DFT results

Ni3CoSc4(110) surface (space group P4/mmm, no. 123), 11.0 Å thick film
functional: DFT-HSE06
remark: doubtful: it includes the strain energy of another functional's geometry
surface energy: 1.54 J/m2

Pd3Co(110) surface (space group P4/mmm, no. 123), 7.6 Å thick film
functional: DFT-r2SCAN
mean NN distance: 2.588 angstrom
film thickness t from the outermost nuclear positions: 5.799 angstrom
minimum atomic pair distance r_min: 2.513 angstrom

ThCs2I6 (space group P-3m1, no. 164)
functional: DFT-HSE06
formation energy per atom: -1.68 eV atom⁻¹

Sn3InSe4 (space group P4/mmm, no. 123), neutral Sn_Se center (next to 1 In and 5 Sn), 32 atoms per supercell, pure elements as reference
functional: DFT-HSE06
remark: doubtful: it includes the strain energy of another functional's geometry
E_f: 1.72 eV

Ga3In5Te4Se4 (space group Cm, no. 8), 2D sheet, 2-layer-thick film
functional: r2SCAN+D3(BJ)
cleavage energy E_cl: 0.32 J/m2

Al2Au2Sr(100) surface (space group I4/mmm, no. 139), 4.3 Å thick film
functional: MACE-MPA-0 (machine-learned potential)
surface energy: 0.89 J/m2

Mo4As3P (space group Pm)
functional: DFT-PBEsol
mean density of states in a window of roughly ±0.4 eV centred on E_F: 0.631 states/eV per atom

Nb4NaK3O12 (space group Im-3m, no. 229)
functional: DFT-HSE06
formation energy per atom: -2.63 eV atom⁻¹

ScIn2AlN4 (space group Amm2), Zr substituting for Sc, 1 in 4
functional: DFT-r2SCAN
lattice constant a: 3.409 angstrom
b-axis lattice constant: 6.873 angstrom
c-axis length: 9.587 angstrom
mean distance between the dopant and its 4 nearest neighbours: 2.070 angstrom
volume change per atom: 1.164 %

HfZrTi2S8 (space group P-1)
functional: rVV10
volume: 21.3 Å3/atom

KAgRuF6 (space group P312), neutral K interstitial, 27-atom cell
functional: r2SCAN+D3(BJ)
calculated widest band gap in the vicinity of the Fermi level: 1.345 eV
calculated occupied-unoccupied gap: 0.000 eV

AlGa2AsSe3(010) surface (space group Cm, no. 8), 7.7 Å thick film
functional: WC
remark: doubtful: the cells may differ in a second way, such as a distortion that only some of them made, so their differences needn't come from the stated change
E_vac − E_CBM: 4.25 eV

CdMgBa2 (space group P4/mmm, no. 123)
functional: BEEF-vdW
formation energy per atom: -0.22 eV atom⁻¹

MnAg2SbSe4 (space group Pmn2_1, no. 31)
functional: DFT-HSE06
largest atomic spin magnetic moment: 4.402 μ_B

Ga3Ta2Hf3 (space group P-31m, no. 162)
functional: DFT-r2SCAN
mean density of states in a window of roughly ±0.4 eV centred on E_F: 0.482 states/eV per atom

AlFe (space group Imma, no. 74)
functional: PET-OMat-S (machine-learned potential)
volume: 12.5 Å3/atom
expt.: AlFe (Pm-3m): volume = 12.32 Å³/atom (diffraction)

ZnNi4Sc5 (space group P4/mmm, no. 123)
functional: SevenNet-0 (machine-learned potential)
frequency of the lowest Γ-point optical mode (negative values denote imaginary frequencies): 37.88 cm^-1

LaYCrN4 (space group P21/m), (110) surface, 7.6 Å film
functional: DFT-HSE06
calculated electronic band gap: 2.38 eV

CdZn2S2Se (space group R3m)
functional: Stillinger-Weber (force field)
volume: 22.2 Å3/atom

RaAgSF (space group P4/nmm), (100) surface, 6.4 Å film
functional: HISS+SOC
calculated electronic band gap: 2.67 eV

BiLuO2(11-20) surface (space group R-3m, no. 166), 6.8 Å thick film
functional: DFT-r2SCAN
VBM depth below vacuum: 2.80 eV

Pd5Ti3 (space group P4/mmm, no. 123), In_Ti center (next to 10 Pd and 4 Ti), substitution level 1/12
functional: DFT-PBEsol
substitutional energy: 0.72 eV

CdNa6Ge2(010) surface (space group C2/m, no. 12), 10.4 Å thick film
functional: r2SCAN+SOC
surface energy: 0.45 J/m2

Co2Pd2Ni5 (space group C2/m)
functional: DFT-HSE06
remark: doubtful: the cell isn't fully relaxed
volume: 12.7 Å3/atom